DFT results

Q: What does PET-MAD-S 1.6 (machine-learned potential) give for a freestanding sheet of PbSeO3 (ε_biax = +1.5% in plane)?
A: The energy relative to the unstrained structure is 1.377 meV atom⁻¹ and the average in-plane stress (tensile positive) is 0.361 N/m.

Q: What does DFT-PBEsol give for hexagonal Li3P (No. 194)?
A: The calculated direct band gap is 2.061 eV.

Q: What does DFT-PBEsol give for Li2IrO3 (No. 12) (uniaxial [001] strain of +1%)?
A: The net magnetic moment μ is 0.17 Bohr magnetons per atom.

Task: estimate the PET-MAD-S 1.6 (machine-learned potential) result for rutile TaO2 (No. 136) (+0.5% (001) biaxial strain).
Answer: energy relative to the unstrained structure 0.706 meV atom⁻¹ and average of the two in-plane principal stresses (tension taken as positive) 1.952 GPa

Task: estimate the HSEsol result for orthorhombic CsPbBr3 (No. 62).
Answer: calculated direct band gap 3.768 eV

Q: What does DFT-PBEsol give for SiGeN2O (No. 4) (-1% (100) biaxial strain) (remark: without LO-TO splitting)?
A: The maximum zone-center phonon frequency (no LO-TO splitting) is 992 cm-1.

Task: estimate the DFT (r2SCAN) result for ordered Hf0.2Zr0.8O2 (No. 166) (P = 20 GPa).
Answer: atomic volume 10.2 Å³/atom

Task: estimate the DFT-PBEsol result for MgCo4O5 (No. 119).
Answer: D_calc 5.176 g/cm^3, average nearest-neighbour interatomic distance 1.914 Å, unit cell dimension a 3.209 Å, cell length c 21.18 Å and mean distance d_avg of the 4 nearest atoms from the Co site 1.913 Å

Q: What does MACE-MPA-0 (machine-learned potential) give for TaCu (No. 12) (+2% (010) biaxial strain)?
A: The atomic volume is 15.6 Å³/atom.

Q: What does DFT-PBE give for MgCd (P3m1) (+3% biaxial strain in the (0001) plane)?
A: The unit cell dimension a is 3.321 Å, the cell length c is 14.46 Å, the D_calc is 4.929 g/cm^3, the average nearest-neighbour interatomic distance is 3.056 Å, the shortest bond length from Mg to its first coordination sphere is 3.052 Å and the longest Mg–neighbour distance in the first coordination sphere is 3.321 Å.

Task: estimate the DFT-PBE result for Hf2GeO6 (No. 139) (remark: doubtful: it includes the strain energy of another functional's geometry).
Answer: enthalpy of formation -2.50 eV atom⁻¹

Task: estimate the PBEsol+D3(BJ) result for AgInCl4 (No. 12).
Answer: calculated band gap E_g 1.69 eV

Q: What does DFT-PBE give for Tm3Ni6Tl2 (No. 229)?
A: The unit cell dimension a is 9.124 Å.

Task: estimate the DFT (r2SCAN) result for ordered HgTe0.25Se0.75 (No. 215).
Answer: polycrystalline longitudinal sound velocity 2.881 km s⁻¹, polycrystalline shear wave velocity 1.300 km s⁻¹ and θ_D from elastic constants 138.6 K

Task: estimate the PET-OMAD-S (machine-learned potential) result for cubic Laves phase MgZn2.
Answer: atomic volume 15.9 Å³/atom
In experiments on MgZn2 (P63/mmc), the volume is 16.23 Å³/atom (diffraction).

Q: What does DFT-PBE give for Ba2MnPAs (Cmc21)?
A: The largest atomic spin magnetic moment is 3.960 Bohr magnetons.

Q: What does GFN1-xTB (tight binding) give for GeSi11 (No. 115) (ε_biax = +3.6% in the (001) plane, all other strains zero)?
A: The electron effective mass is 0.40 m_0.

Q: What does DFT-PBE give for InCu7O4 (C2/m) (-0.5% uniaxial strain along [001])?
A: The unit cell dimension a is 6.431 Å, the cell parameter along the b axis is 6.067 Å, the cell length c is 9.172 Å, the D_calc is 5.863 g/cm^3, the average nearest-neighbour interatomic distance is 1.908 Å and the shortest bond length from In to its first coordination sphere is 2.536 Å.

Task: estimate the DFT-PBE result for AuGaO2 (No. 156) (cell parameters taken from AgGaO2).
Answer: average electron speed at the Fermi level 1.311 10⁵ m/s

Q: What does DFT-PBE give for Ga2AlPSb2 (P3m1)?
A: The atomic volume is 27.0 Å³/atom.

Q: What does revTPSS give for fcc Sn?
A: The calculated band gap E_g is 0.00 eV.
In experiments on Sn (α (gray tin)), the band gap is 0.0 eV.

Task: estimate the hybrid DFT (HSE06) result for ordered InP0.5As0.5 (No. 115).
Answer: calculated direct band gap 0.648 eV

Q: What does HSE06@PBE give for Li2TaNbO6 (No. 146) (+1.5% (11-20) biaxial strain)?
A: The calculated direct band gap is 5.373 eV.

Task: estimate the DFT (r2SCAN) result for ordered In0.5Ga0.5P (No. 156) (P3m1-type order, 50% pairs of dissimilar atoms) (remark: doubtful: it includes the strain energy of another functional's geometry).
Answer: total energy minus that of the P3m1 configuration in which 25% of pairs are unlike 0.448 meV atom⁻¹

Q: What does PBE+D3(BJ) give for rock-salt CdTe (No. 225) (-3% (001) biaxial strain)?
A: The N(E) within ~0.2 eV of E_F is 0.394 states/eV per atom, the average electron speed at the Fermi level is 6.149 10⁵ m/s, the energy relative to the unstrained structure is 20.04 meV atom⁻¹ and the average of the two in-plane principal stresses (tension taken as positive) is -4.261 GPa.

Q: What does revTPSS give for Ti3VO8 (No. 71)?
A: The net magnetic moment μ is 0.08 Bohr magnetons per atom.

Task: estimate the DFT (r2SCAN) result for fcc Ag.
Answer: elastic stiffness coefficient c44 46.95 GPa, Poisson's ratio ν_H in the Hill approximation 0.365, polycrystalline longitudinal sound velocity 3.754 km s⁻¹, polycrystalline shear wave velocity 1.728 km s⁻¹ and θ_D from elastic constants 224.1 K
Experiment gives it a C44 of 46.1 GPa (fcc, 298 K), a Poisson's ratio of 0.384 (four-point resistance during three-point bending), a longitudinal speed of sound of 3600 m/s (typical value), a transverse speed of sound of 1690 m/s (fcc) and a Debye temperature of 220 K (fcc).

Task: estimate the DFT-PBE result for Li4GeS3O (No. 36).
Answer: unit cell dimension a 9.503 Å, cell parameter along the b axis 8.784 Å, cell length c 7.122 Å, D_calc 2.375 g/cm^3 and average nearest-neighbour interatomic distance 2.065 Å

Task: estimate the DFT-PBE result for ZnSnN2 (P3m1).
Answer: D_calc 6.257 g/cm^3, average nearest-neighbour interatomic distance 2.065 Å, unit cell dimension a 3.424 Å, cell length c 5.544 Å and mean distance d_avg of the 4 nearest atoms from the Sn site 2.115 Å

Q: What does PBE+D3(BJ) give for ordered W0.25Mo0.75S2 (No. 187) (-0.5% (0001) biaxial strain)?
A: The direction-averaged hole mass m_h (harmonic mean) is 0.747 m_0, the energy relative to the unstrained structure is 0.919 meV atom⁻¹ and the average of the two in-plane principal stresses (tension taken as positive) is -1.472 GPa.

Q: What does DFT-PBEsol give for CsCd4As3 (P4/mmm)?
A: The atomic volume is 26.7 Å³/atom.
In experiments on it, the volume is 27.29 Å³/atom (200 K, diffraction).

Q: What does DFT-PBEsol give for α-Ta2C (P-3m1) (-2.4% biaxial strain in the (0001) plane)?
A: The unit cell dimension a is 3.023 Å, the cell length c is 4.995 Å, the D_calc is 15.71 g/cm^3, the average nearest-neighbour interatomic distance is 2.158 Å, the shortest bond length from C to its first coordination sphere is 2.158 Å and the longest C–neighbour distance in the first coordination sphere is 2.158 Å.
When unstrained Ta2C (P-3m1) is measured, the density is 15.1 g/cm³ (298 K). When unstrained Ta2C (β, hexagonal, P-3m1) is measured, a = 3.103, c = 4.938 Å.